[HSE06+D3(BJ)] C12H16NiO2S8 (P-1, no. 2): computed band gap = 0.96 eV
[rev-vdW-DF2] Ti3Se4Te2 (P-6m2, no. 187), keeping the Mo3Se4Te2 lattice: computed band gap = 0.00 eV
[rMGGAC] C5FeO5 (C2/c): computed band gap = 3.85 eV
[DD-RSH-CAM] BiSF (P6_3mc, no. 186): computed band gap = 2.56 eV
[LAK] Sc2ZrPd (P4/mmm, no. 123): computed band gap = 0.00 eV
[PBEsol] Ca3Cu2O4Cl2 (I4/mmm), +2% biaxial strain in the (100) plane: computed band gap = 0.00 eV [observed: unstrained Ca3Cu2O4Cl2 (I4/mmm): band gap 1.4 eV (single crystal, 77 K, scanning tunnelling spectroscopy)]
[mTASK] lithium niobite (P6_3/mmc, no. 194), uniaxial strain ε = -3% along [1-100]: computed band gap = 1.88 eV
[HSE06] ordered In0.4Ga0.6As0.4Sb0.6 (R3m, no. 160), +1.6% equibiaxial strain in (0001): computed band gap = 0.00 eV
[HISS] Sc2PdCu2 (I4/mmm): computed band gap = 0.00 eV
[LDA] Cs2NbI6 (Fm-3m, no. 225), -2.4% equibiaxial strain in (110) (remark: doubtful: a missing or small moment may come from starting with too little spin, or none): computed band gap = 0.00 eV
[evGW0@r2SCAN] In3Al3P2As4 (P3m1, no. 156): computed band gap = 1.43 eV
[DD-r2SCANH] BaCa2GaO4F (I4/mcm, no. 140): computed band gap = 7.24 eV
[LDA] Ti2SiN (R-3m), on the lattice of Ti2GeN: computed band gap = 0.00 eV
[LDA] ordered WS1.5Se0.5 (Cm, no. 8), +1.2% equibiaxial strain in (100): computed band gap = 0.81 eV
[HISS] Zr4HfAlN6 (C2/m), +1% biaxial strain in the (001) plane: computed band gap = 0.00 eV
[HSE06@PBE] Ga4N3F3 (Cm, no. 8): computed band gap = 1.79 eV